Calculated properties

At the vdW-DF-C09 level, SrCaSn2O6 in #121 shows a computed energy gap of 1.89 eV.

According to PBE, InAuB2C2 in #164 has a computed energy gap of 0.00 eV.

At the rVV10 level, CdCl2 in R-3m shows a computed energy gap of 3.04 eV. In experiments on it, the band gap is 6.4 eV (single crystal, near-normal-incidence reflectance).

At the PBEsol level, Cd4As2S in #156 shows a computed energy gap of 0.00 eV.